{"compound": "NbIrBa₂O₆", "space_group": "Fm3̄m", "method": "evGW0", "calculated band gap [eV]": 2.91}
{"compound": "Ti₂Se₂S", "space_group": "P2₁/m", "method": "DFT (r2SCAN)", "maximum local magnetic moment [μB]": 0.61, "magnetisation μ_0M [T]": 0.00, "magnitude of the spin polarisation P at the Fermi energy [%]": 0.0, "lowest energy among non-FM spin configurations, referenced to FM [meV per magnetic atom]": -11}
{"compound": "SnBeK₂Sb₂", "space_group": "P6̄m2", "method": "DFT (r2SCAN)", "net magnetization [μB per atom]": 0.00}
{"compound": "LiTlRe2O8", "space_group": "P-3", "method": "r²SCAN+rVV10", "calculated band gap [eV]": 4.41}
{"compound": "Zr₂CTe", "space_group": "P6₃/mmc", "method": "phonons alone in PBEsol, at 300 K", "electron MFP at room temperature [nm]": 19.1}
{"compound": "SrZnSb2", "space_group": "P4/nmm", "method": "DFT (r2SCAN)", "ΔE_f [eV atom⁻¹]": -0.68}
{"compound": "Ru₂BaSb₂", "space_group": "I4/mmm", "method": "DFT (PBEsol)", "average volume per atom [Å^3/atom]": 23.4}
{"compound": "PdCs₂I₂Cl₄", "space_group": "I4/mmm", "method": "hybrid DFT (HSE06)", "calculated smallest valence-to-conduction band separation at the same k-point [eV]": 1.82}
{"compound": "Ca5MgP4", "space_group": "Pmn21", "system": "start: r²SCAN", "method": "GW (G0W0@r²SCAN)", "calculated band gap [eV]": 2.61}
{"compound": "LaTiSi3", "space_group": "P63/mmc", "method": "DFT (PBEsol)", "resistivity of a square wire of width 8 nm at room temperature [μΩ cm]": 67.8}
{"compound": "Ba₃GeN", "space_group": "Pnma", "method": "DFT (r2SCAN)", "average volume per atom [Å^3/atom]": 32.0}
{"compound": "YNi2Be3", "space_group": "P6/mmm", "method": "r²SCAN+rVV10", "density [g/cc]": 5.33, "energy relative to competing phases [meV atom⁻¹]": 33, "energy of cohesion [eV atom⁻¹]": 4.63, "electronic DOS g(E_F) [per eV per atom]": 0.42}
{"compound": "Cd₄NaAs₃", "space_group": "P4/mmm", "method": "DFT (r2SCAN)", "average volume per atom [Å^3/atom]": 25.6, "measured": "Cd4NaAs3 (R-3m): volume 24.12 Å³/atom (200 K, diffraction)"}
{"compound": "PbNaP", "space_group": "P6₃mc", "method": "r²SCAN, of the electrons alone, at long wavelengths", "real part of the refractive index": 3.210, "optical anisotropy Δn": 0.585}
{"compound": "Na2CuAs", "space_group": "Cmcm", "method": "an independent-particle absorption spectrum (r²SCAN, shifted to HSE06's gap)", "independent-particle electronic dielectric constant": 8.87, "IPA birefringence Δn(0) in the static limit": 0.832, "long-wavelength refractive index (IPA)": 2.98, "polarization-dependent absorption edge shift [eV]": 0.51, "calculated blueshift of the optical absorption onset from the electronic band gap [eV]": 0.34}
{"compound": "scandium oxide bromide (ScOBr)", "space_group": "Pmmn", "method": "DFT (r2SCAN)", "high-frequency relative permittivity": 3.78}
{"compound": "CaSeO4", "space_group": "I41/a", "method": "HSE06+D3", "calculated band gap [eV]": 6.04}
{"compound": "Al₂ZnP₄", "space_group": "Pna2₁", "method": "hybrid DFT (HSE06)", "calculated smallest valence-to-conduction band separation at the same k-point [eV]": 2.51}
{"compound": "CdIrNaH₆", "space_group": "F4̄3m", "method": "at 0 K, r²SCAN", "max. clamped EO coefficient r_ij [pm/V]": 12.30, "maximum clamped electro-optic figure of merit n³r [pm/V]": 121.4, "largest clamped electro-optic figure of merit n³r/ε with ε along the field [pm/V]": 6.18}
{"compound": "Rb2PdI2Br4", "space_group": "I4/mmm", "method": "hybrid DFT (HSE06)", "calculated smallest valence-to-conduction band separation at the same k-point [eV]": 1.31}
{"compound": "Mg₂CuI₅", "space_group": "Cmcm", "method": "hybrid DFT (HSE06)", "calculated band gap [eV]": 3.57}
{"compound": "Cs2Au2Cl5", "space_group": "I-42m", "method": "rev-vdW-DF2", "ΔE_f [eV atom⁻¹]": -1.19}
{"compound": "RbCaAs", "space_group": "P4/nmm", "method": "r²SCAN+rVV10", "average volume per atom [Å^3/atom]": 34.4}
{"compound": "scandium(III) fluoride (ScF₃)", "space_group": "Pnma", "system": "temperature: 300", "method": "Boltzmann equation in PBEsol", "isotropic average of κ_ph at room temperature from the Peierls-Boltzmann equation at the PBEsol level [W/m·K]": 3.07, "phonon thermal conductivity κ_ph in the direction where it is lowest, from the Boltzmann equation with the PBEsol functional at room temperature [W/m·K]": 2.40, "lattice thermal conductivity anisotropy κ_max/κ_min at room temperature (PBEsol, BTE)": 1.65, "average fractional linewidth Γ/ω at room temperature from the phonon BTE with PBEsol force constants [%]": 4.9, "relative contribution of phonon coherences to the lattice thermal conductivity at room temperature (BTE, PBEsol) [%]": 27, "measured": "ScF3 (Pm-3m): thermal conductivity 9.6 W/(m K) (single crystal, 300 K, absolute steady-state axial heat flow)"}